Simulation summary

With DD-RSH-CAM, we obtain for ordered Cs0.25Rb0.25Li0.5Br0.5Cl0.5 [Amm2] a theoretical band gap of 7.8 eV. With HSE06, we obtain for Ag2 Hg1 S4 Sn1 [I-42m] (ε = +1% along [001], all other strain components zero) a theoretical band gap of 1.0 eV. Experiment gives unstrained Ag2 Hg1 S4 Sn1 (orthorhombic) a band gap of 1.45 eV (77 K). Calculations on La1 Ni1 O4 [P-1] (+2% [001] uniaxial strain) with r2SCAN (remark: doubtful: this method may have relaxed the cell to another structure than the given one) yield a theoretical band gap of 0.2 eV. Calculations on Sc3RuRh2 [P-3m1] with r2SCAN yield a theoretical band gap of 0.0 eV. With B3LYP, we obtain for NaCdP [P63/mmc] a theoretical band gap of 1.3 eV. With PBEsol, we obtain for Nb1 Si4 Ti2 W1 [Pmm2] a theoretical band gap of 0.0 eV. Calculations on vanadium diantimonide (VSb2) [I4/mcm] (with the lattice vectors of FeSb2) with MS-B86bl yield a theoretical band gap of 0.0 eV. With HSEsol, we obtain for Ge2NiCl6 [P-3] a theoretical band gap of 3.3 eV. Calculations on CsHgBrCl2 [P21/m] with PBEsol+D3(BJ) yield a theoretical band gap of 2.8 eV. Calculations on PtN2 [Pa-3] (-1.5% uniaxial strain along [001]) with HSE06 yield a theoretical band gap of 2.5 eV. Calculations on AlB3N4 [P-43m] (-0.5% uniaxial strain along [110]) with DD-RSH-CAM yield a theoretical band gap of 5.8 eV. Calculations on HfSnS4 [P3m1] (+1.5% biaxial strain in the (0001) plane) with HSE06+D3(BJ) yield a theoretical band gap of 2.0 eV. With HSE06, we obtain for ordered Ac2NOBr0.5Cl0.5 [Cm] a theoretical band gap of 2.7 eV. With HSE06, we obtain for ordered W0.25Mo0.75 [C2/m] a theoretical band gap of 0.0 eV. Calculations on Mn2 O6 Zr1 [P-31m] with r2SCAN+rVV10 (remark: not the ground state) yield a theoretical band gap of 2.2 eV. Calculations on L10 iron platinum (+1% [100] uniaxial strain) with HSE06 yield a theoretical band gap of 0.0 eV. With HSE06, we obtain for Cd3Hg2S5 [R3m] (-1% uniaxial strain along [0001]) a theoretical band gap of 1.1 eV. With r2SCAN, we obtain for clausthalite (lead monoselenide) (ε = -3.6% along [111], all other strain components zero) a theoretical band gap of 0.3 eV. When unstrained PbSe (cubic, Fm-3m) is measured, the band gap is 0.28 eV. Calculations on In1 Nb1 Rb1 Te4 Tl1 [I222] (with the lattice vectors of CsTlInNbTe4) with LAK yield a theoretical band gap of 1.3 eV. With HSE06, we obtain for Ca1 Ge2 Pd1 Ru1 [I-4m2] a theoretical band gap of 0.0 eV. With WC, we obtain for As2 Ca1 Ga2 [R-3m] (remark: doubtful: the gap is so narrow that the bands may be crossed or inverted) a theoretical band gap of 0.1 eV. With r2SCAN+SOC, we obtain for Al3 La1 Si1 [I4mm] a theoretical band gap of 0.0 eV. With HSE06, we obtain for Co1 Ru1 Y4 [I422] (with the lattice vectors of Sc4RuCo) a theoretical band gap of 0.0 eV. With SOGGA, we obtain for YRh3B2 [P6/mmm] a theoretical band gap of 0.0 eV. With HSEsol, we obtain for ordered In0.5Al0.5Sb [R3m] (ε = +1.6% along [11-20], all other strain components zero) a theoretical band gap of 0.8 eV. With HSE06, we obtain for double perovskite Ba2ScSbO6 (+2.25% biaxial strain parallel to (001), zero out-of-plane strain) a theoretical band gap of 4.9 eV. Measurements on unstrained Ba2ScSbO6 (Fm-3m) find a band gap of 4.2 eV (powder, diffuse reflectance). With PBEsol+D3(BJ), we obtain for aluminium antimonide (AlSb) (ε = +2% along [110], all other strain components zero) a theoretical band gap of 1.0 eV. As measured, unstrained AlSb (cubic, F-43m) has a band gap of 1.62 eV (298 K). With DD-r2SCANH, we obtain for gamma-Si3N4 [Fd-3m] (+3% uniaxial strain along [111]) a theoretical band gap of 5.1 eV. Measurements on unstrained Si3N4 (c (cubic), Fd-3m) find a band gap of 4.8 eV. With HSE06, we obtain for Ag1 Cu2 Ni3 O6 [C2/m] (remark: doubtful) a theoretical band gap of 0.0 eV. With HSE06, we obtain for S1 Se2 Sr3 [P-3m1] a theoretical band gap of 3.1 eV. Calculations on Al1 As2 Bi1 Ga3 P1 [Pm] with HSEsol+SOC yield a theoretical band gap of 0.2 eV. Calculations on calcite calcium carbonate (pressurized to 8 GPa) with HSE06 yield a theoretical band gap of 7.3 eV.